Task: estimate the DFT-LDA result for Sn₂Cu₅Ag in Pmm2, no. 25 (remark: doubtful: it includes the strain energy of another functional's geometry).
Answer: energy of formation 0.05 eV/atom

Task: estimate the DFT-LDA result for L12 Cu₃Au(111) (8.6 Å thick layer).
Answer: surface energy 1.92 J/m2

Q: What does r2SCAN+SOC give for ordered Sc₀.₂₅In₀.₅Al₀.₂₅N(010) in Cm, no. 8 (6.8 Å thick layer) (remark: doubtful: it includes the strain energy of another functional's geometry)?
A: The surface energy is 1.59 J/m2.

Task: estimate the DFT (PBEsol) result for ordered Sn₀.₇₅Si₀.₂₅ in Fmm2, no. 42.
Answer: volume 34.1 Å³/atom

Q: What does SevenNet-0 (machine-learned potential) give for HfBa₄O₆ in R-3c, no. 167?
A: The volume is 19.0 Å³/atom.

Task: estimate the hybrid DFT (HSE06) result for Ge₂BiSb₃Te₈ in Cm, no. 8.
Answer: calculated band gap 0.34 eV

Task: estimate the DFT (r2SCAN) result for a neutral Se vacancy defect (Vac_{Se}) (next to 3 W) in WNbSe₄ in P-6m2, no. 187 (24-atom cell, chemical potentials of the pure elements) (remark: doubtful: it includes the strain energy of another functional's geometry).
Answer: defect formation energy 3.73 eV

Q: What does DFT (PBE) give for the (10-11) surface of NbFe6Ge6 in P6/mmm (11.5 Å film)?
A: The surface energy is 1.37 J/m2.

Q: What does DFT (PBE) give for a neutral N vacancy defect (Vac_{N}) (site 2 of 2) in δ3-MoN (32-atom supercell)?
A: The density of states within about 0.4 eV of the Fermi level is 0.446 states/eV per atom.

Q: What does rSCAN give for rock salt ZrC(001) (14.0 Å thick layer)?
A: The work function is 4.12 eV.
In the lab, ZrC (Fm-3m) shows a work function of 3.8 eV.

Q: What does DFT (r2SCAN) give for substitutional Bi on the Te site (Bi_{Te}) in a sheet of Hf₃S₂Se₂Te₂ (1 in every 6 substituted)?
A: The substitution energy is 1.87 eV.

Q: What does EAM (force field) give for the (010) surface of MoPt2 in Immm (7.9 Å film)?
A: The surface energy is 2.18 J/m2.

Q: What does DFT (PBEsol) give for MoNbN₂(11-20) in P-6m2, no. 187 (7.2 Å thick layer)?
A: The surface energy is 2.50 J/m2.

Task: estimate the DFT (r2SCAN) result for a neutral Se vacancy in WSSe in P-6m2 (24-atom cell).
Answer: calculated widest gap near the Fermi level 0.823 eV and calculated gap between filled and empty levels 0.823 eV
In the lab, WSSe (P3m1) shows an optical gap of 1.89 eV (film, 1 layer, 4 K, reflectance contrast and photoluminescence).

Q: What does DFT (PBE) give for a neutral C interstitial (Cᵢ) in α-Ti (36-atom supercell) (remark: doubtful: the result may have an error that comes from the set-up or the analysis)?
A: The density of states within about 0.4 eV of the Fermi level is 1.184 states/eV per atom.

Q: What does PBE+D3(BJ) give for ordered Mg₀.₅Zn₀.₅Sn₀.₅Ge₀.₅O₃ in R3, no. 146?
A: The mean electron mass is 0.26 m_e.